{"formula": "CaSiTeO6", "sg": "P312", "xc": "HSE06", "calculated bandgap energy [eV]": 5.42}
{"formula": "LiAgIn2Te4", "sg": "I-4", "xc": "HSE06", "calculated bandgap energy [eV]": 1.64}
{"formula": "rock-salt scandium monoselenide", "sg": "Fm-3m", "case": "-0.75% biaxial strain in the (110) plane", "xc": "r2SCAN", "calculated bandgap energy [eV]": 0.00}
{"formula": "Zr4GaSnC2", "sg": "P-6m2", "xc": "HSE06", "calculated bandgap energy [eV]": 0.00}
{"formula": "ordered Mg0.75Zn0.25Se", "sg": "R-3m", "xc": "LAK", "calculated bandgap energy [eV]": 1.62}
{"formula": "Ca2MgN2", "sg": "C2/m", "case": "-1% biaxial strain in the (001) plane", "xc": "HSE06", "calculated bandgap energy [eV]": 1.18}
{"formula": "Al3P2Sb", "sg": "I-4m2", "case": "+2% uniaxial strain along [001]", "xc": "GW (G0W0 from r2SCAN)", "calculated bandgap energy [eV]": 1.61}
{"formula": "orthorhombic tritantalum pentanitride", "case": "+1.5% biaxial strain in the (010) plane", "xc": "HISS+SOC", "calculated bandgap energy [eV]": 2.66}
{"formula": "bct elemental silicon", "sg": "I4/mmm", "xc": "HSE06", "calculated bandgap energy [eV]": 0.77, "measured": "Si (phase not stated): band gap = 1.12 eV (indirect, intrinsic)"}
{"formula": "Ag2HgSiS3Se", "sg": "Cm", "xc": "GW (G0W0 from PBE)", "calculated bandgap energy [eV]": 0.98}
{"formula": "Ca4AsS2Cl", "sg": "I4/mmm", "xc": "HSE06", "calculated bandgap energy [eV]": 2.25}
{"formula": "Li2IrIn", "sg": "F-43m", "xc": "HSE12", "calculated bandgap energy [eV]": 0.00}
{"formula": "Li2SnPbBr6", "sg": "Pm", "xc": "GAM", "calculated bandgap energy [eV]": 2.52}
{"formula": "ordered CdS0.25Te0.75", "sg": "P3m1", "xc": "HSE06", "calculated bandgap energy [eV]": 1.10}
{"formula": "Al6P3AsSb2", "sg": "P3m1", "xc": "HSE06", "calculated bandgap energy [eV]": 0.92}
{"formula": "In2Ga2Sb3As", "sg": "P3m1", "xc": "HSE03", "calculated bandgap energy [eV]": 0.00}
{"formula": "strontium titanium oxide", "sg": "P21/m", "xc": "AM05", "calculated bandgap energy [eV]": 3.97, "measured": "SrTiO3 (Pm-3m): band gap = 3.2 eV (powder, photoelectrochemical photocurrent spectrum)"}
{"formula": "Zr3S5Te", "sg": "P3m1", "xc": "vdW-DF3-opt1", "calculated bandgap energy [eV]": 0.00}
{"formula": "TiWCrC3", "sg": "P3m1", "xc": "PBEsol", "calculated bandgap energy [eV]": 0.00}
{"formula": "Zr6NiIn2", "sg": "P-62m", "xc": "HSE06", "calculated bandgap energy [eV]": 0.00}
{"formula": "wurtzite cadmium(II) selenide", "sg": "P63mc", "xc": "PBEsol", "calculated bandgap energy [eV]": 0.54, "measured": "band gap = 1.75 eV (hexagonal, 293 K)"}
{"formula": "Zr2Co", "sg": "I4/mmm", "case": "on the lattice of Ti2Co", "xc": "r2SCAN", "calculated bandgap energy [eV]": 0.00, "measured": "unstrained Zr2Co (I4/mcm): band gap = 0 eV (a metal, no gap)"}
{"formula": "Sr3Ti2ZrO9", "sg": "P-3m1", "case": "-2.4% biaxial strain in the (0001) plane", "xc": "GW (G0W0 from HSE06)", "calculated bandgap energy [eV]": 4.22}
{"formula": "ScCu2GaO4", "sg": "P-3m1", "case": "+2.25% biaxial strain in the (0001) plane", "xc": "RS-DDH", "calculated bandgap energy [eV]": 2.37}